Calculated properties

Crystal  Space group  Theory  Remark  Highest phonon wavenumber at q = 0 (without LO–TO splitting) [1/cm]  measured
rhombohedral GeN2Zr  R-3m, #166  PET-OMat-S (machine-learned potential)  without LO-TO splitting  503  -
orthorhombic thallium aluminum titanium sulfide TlAlTi2S6  Pmm2, #25  PET-OMat-S (machine-learned potential)  doubtful: it relaxed to a cell whose proportions differ from the given one's by over 8%; without LO-TO splitting  554  -
B20 cobalt monosilicide  -  DFT (PBEsol)  without LO-TO splitting  441  highest zone-centre phonon = 420 cm⁻¹ (single crystal, infrared reflectivity)
hexagonal hafnium niobium nitride HfNbN2  P-6m2, #187  MACE-MPA-0 (machine-learned potential)  without LO-TO splitting  542  -